Calculated properties

CuAu-ordered AgInSe₂ (space group P-4m2); HSE; theoretical direct band gap: 0.771 eV [experimental value: AgInSe2 (chalcopyrite, I-42d): band gap 1.24 eV (direct)]
Ba₄Hf₃O₁₀ (space group I4/mmm); HSE; theoretical direct band gap: 5.298 eV
KLi₄CuO₂Se (space group P4/mmm); GW (G0W0 from r2SCAN); theoretical direct band gap: 3.893 eV
AlTe (space group R-3m); HSE06+D3(BJ); theoretical direct band gap: 2.239 eV
CaInBr₃ (space group Cmcm); HSE; theoretical direct band gap: 4.125 eV
AgHg₂AlTe₄ (space group I-42m); evGW0@r2SCAN; theoretical direct band gap: 0.901 eV
hexagonal BN, strained +1.5% in shear between [11-20] and [1-100]; MS-B86bl; theoretical direct band gap: 5.067 eV [experimental value: BN (hexagonal (h-BN), P63/mmc): smallest direct gap 6.45 eV (film, doped, 300 K, photocurrent excitation spectroscopy)]
Ba₂NF (space group R-3m), pressurized to 6 GPa; BEEF-vdW; theoretical direct band gap: 0.976 eV
Hg2Zn3S4Se (space group I-4m2); HSE; theoretical direct band gap: 1.250 eV; harmonic average of the effective mass of holes over crystal directions: 0.352 m_e
MgCdGe2As4 (space group I-4), at 3 GPa; DD-r2SCANH; theoretical direct band gap: 1.403 eV
LiZnP (space group F-43m); LDA; theoretical direct band gap: 1.537 eV
RbK3Na2As2 (space group P3m1), -3% uniaxial strain along [11-20], other dimensions held; GGA-PBEsol; theoretical direct band gap: 0.187 eV